First-principles data

PET-OMat-S (machine-learned potential) predicts that LaNiCuSi in P6̄m2 has a volume per atom of 18.2 A^3/atom.
GGA-PBEsol predicts that Al₃B₂As₅ in R3m (biaxial ε_∥ = +2.4%, (101̄0) plane) has a volume per atom of 19.7 A^3/atom.
LAK gives ScTa₅ in P6̄2m a volume per atom of 20.1 A^3/atom.
GGA-PBEsol gives Zr₂CSn MAX phase (remark: without LO-TO splitting) an ω_max(Γ) of 571 cm-1.
DFT-LDA predicts that CSi₂ in I4̄m2 has an electronic DOS in a window of about ±0.2 eV centered on the Fermi energy of 0.212 states/eV per atom.
GGA-PBEsol predicts that HfTiCN in P6̄m2 has a calculated band-gap energy of 0.00 eV.
PET-OMAD-S (machine-learned potential) gives ScZrP₂ in I4₁/amd a K_0 of 121 GPa.
HSE gives TaW2Ga in P4/mmm an elastic constant C13 of 163.6 GPa, an elastic constant C33 of 460.8 GPa, an elastic constant C44 of 112.1 GPa, a Poisson's ratio ν_H in the Hill approximation of 0.300, a longitudinal wave velocity of the polycrystalline aggregate of 4.945 km/s and a polycrystalline transverse sound velocity of 2.642 km/s.
Experiment gives MgTiO3 (R-3) a volume of 10.26 Å³/atom (diffraction). PET-OMAD-S+D3(BJ) (machine-learned potential) gives orthorhombic perovskite magnesium metatitanate in Pnma a volume per atom of 9.6 A^3/atom.
r²SCAN predicts that PbGe₂Si₅ in Pmm2 has a formation energy of 0.16 eV/atom.
r²SCAN gives AlHf₄N₄ in I4/m (remark: without LO-TO splitting) an ω_max(Γ) of 551 cm-1.
SevenNet-l3i5 (machine-learned potential) predicts that WMo₂VC₄ in Pmm2 (remark: without LO-TO splitting) has an ω_max(Γ) of 753 cm-1.